First-principles data

With MACE-MPA-0+D3(BJ) (machine-learned potential), we obtain for ScSb3STe5 (R3m) (remark: without LO-TO splitting) a highest phonon wavenumber at q = 0 (without LO–TO splitting) of 230 cm^-1.
Calculations on SnSSe (Cc) (uniaxially strained by -0.8% along [010]) with GLLB-SC yield an average electron effective mass of 0.35 m_0.
With r2SCAN, we obtain for intermetallic VW (Pm-3m) an average DOS within approximately ±0.2 eV of the Fermi level of 0.799 states/eV per atom and an average band velocity magnitude at EF of 5.731 10⁵ m/s.
With rigid-ion Morse (force field), we obtain for rutile TiO2 (P42/mnm) (+1.5% biaxial strain in the (100) plane) a lowest zone-centre optic mode frequency (negative when imaginary) of 230.7 cm^-1.
Calculations on K3Cl2I (P-6m2) with LDA (remark: doubtful: it includes the strain energy of another functional's geometry) yield a heat of formation of -1.97 eV atom⁻¹.
Calculations on Mn2ZnAl (P4/mmm) (+0.8% uniaxial strain along [001]) with PET-OMat-S (machine-learned potential) yield a mean atomic volume of 13.4 A^3/atom.
Experimentally, CdCl2 (R-3m) has a band gap of 6.4 eV (single crystal, near-normal-incidence reflectance). Calculations on CdCl2 (cadmium chloride) (R-3m) with vdW-DF-C09 yield a theoretical band gap of 3.44 eV.
With PET-OMat-S+D3(BJ) (machine-learned potential), we obtain for GeSi3O8 (P3) (-2% biaxial strain parallel to (11-20)) a mean atomic volume of 15.5 A^3/atom.
Calculations on SnSiC2 (P-6m2) with LDA yield a mean atomic volume of 16.2 A^3/atom.
In the lab, Ti (P63/mmc) shows a volume of 17.64 Å³/atom (diffraction). Calculations on alpha-Ti with PBE yield a mean atomic volume of 17.4 A^3/atom.
With r2SCAN, we obtain for ZrHf3O8 (zirconium hafnium oxide) (C222) a theoretical band gap of 4.86 eV.
With SevenNet-l3i5 (machine-learned potential), we obtain for Al3As2Sb (I-4m2) (ordered, space group Imm2) a total energy with respect to the I-4m2-ordered phase of 0.000 meV per atom.
Calculations on SnHf2CGe2 (P3m1) with rev-vdW-DF2 yield a heat of formation of 0.18 eV atom⁻¹.
With PBE, we obtain for MgZnO2 (magnesium zinc oxide) (Cm) an average electron effective mass of 0.27 m_0.
Calculations on 2H-SiC (P63mc) (+0.5% uniaxial strain along [0001]) with GFN1-xTB (tight binding) yield a strain energy per atom of 0.385 meV per atom and a uniaxial stress σ (positive in tension) of 2.185 GPa.
With PET-OMat-S (machine-learned potential), we obtain for ScIn3Ga2N6 (Cm) a lowest zone-centre optic mode frequency (negative when imaginary) of 87.02 cm^-1.
Experiment gives unstrained PtSi (Pnma) a volume of 14.79 Å³/atom (diffraction). Calculations on orthorhombic PtSi (Pnma) (-4.5% biaxial strain parallel to (001)) with PBEsol yield a mean atomic volume of 14.3 A^3/atom.
Calculations on In2Sb2Se3Te3 (Imm2) (uniaxially strained by -3% along [001]) with r2SCAN yield a lattice parameter along the a axis of 4.318 Å, a unit-cell parameter b of 5.998 Å, a unit cell dimension c of 21.77 Å, a mass density of 6.439 g/cc, a ⟨dNN⟩ of 2.913 Å and a min. Te–1NN distance of 2.998 Å.
With PBEsol, we obtain for YAl7N8 (yttrium aluminum nitride) (P4/mmm) (pressure: 1.5 GPa) a lattice parameter along the a axis of 3.008 Å, a unit cell dimension c of 16.40 Å, a mass density of 4.362 g/cc, a ⟨dNN⟩ of 1.979 Å, a min. Al–1NN distance of 1.951 Å and a longest Al bond length in the first coordination shell of 2.315 Å.
Calculations on Na2MgMnF7 (sodium magnesium manganese fluoride) (Imma) with PBE+U yield a magnetic moment per atom of 0.36 Bohr magnetons per atom.
Calculations on Ag2BiSbS4 (C2/m) with PBEsol yield a mass density of 6.744 g/cc, a ⟨dNN⟩ of 2.723 Å, a lattice parameter along the a axis of 12.49 Å, a unit-cell parameter b of 3.954 Å, a unit cell dimension c of 6.846 Å and a lattice parameter β (conventional cell) of 100.6 deg.
With WC, we obtain for ScAlN2 (P4/mmm) an average electron effective mass of 0.21 m_0.
Experiment gives Co (Fm-3m) a bulk modulus of 182 GPa (300 K). With r2SCAN, we obtain for fcc Co a bulk modulus B of 210 GPa.
Calculations on HfSi3O8 (Cmmm) with RPBE yield a mean atomic volume of 9.4 A^3/atom.
Calculations on WMo3SeTe7 (Pm) (+0.8% biaxial strain parallel to (001)) with r2SCAN+D3(BJ) yield a mean atomic volume of 25.3 A^3/atom.
With HSE06@PBE, we obtain for In2GaAlS6 (indium gallium aluminum sulfide) (Cm) (+1% biaxial strain parallel to (010)) a theoretical band gap of 1.88 eV.
Calculations on YInN2 (yttrium indium nitride) (C2/m) (ordered, space group C2/m) with r2SCAN (remark: doubtful: it includes the strain energy of another functional's geometry) yield a total energy with respect to the Cm-ordered phase of 16.50 meV per atom.
With PBE, we obtain for BaGe (Cmcm) (+2% uniaxial strain along [100], other dimensions held) an average DOS within approximately ±0.2 eV of the Fermi level of 0.333 states/eV per atom, an average band velocity magnitude at EF of 3.592 10⁵ m/s, a strain energy per atom of 2.417 meV per atom and a uniaxial stress σ (positive in tension) of 1.226 GPa.
With r2SCAN, we obtain for intermetallic MoRu (P-6m2) (uniaxially strained by +2% along [11-20]) an average DOS within approximately ±0.2 eV of the Fermi level of 0.861 states/eV per atom and an average band velocity magnitude at EF of 5.116 10⁵ m/s.
Calculations on InGa7Se7S (P3m1) (+2.25% shear strain between [1-100] and [0001]) with r2SCAN+D3(BJ) yield a theoretical minimum vertical band gap of 1.335 eV.
With r2SCAN, we obtain for a nanosheet of Sn2PtS4Se2 (in-plane εxx = εyy = +0.8%) a strain energy per atom of 1.557 meV per atom and an average in-plane stress (tensile positive) of 0.780 N/m.
With PBEsol, we obtain for VNbO4 (vanadium niobium oxide) (P-42_1m) (spin-polarized, FM) a heat of formation of -2.62 eV atom⁻¹.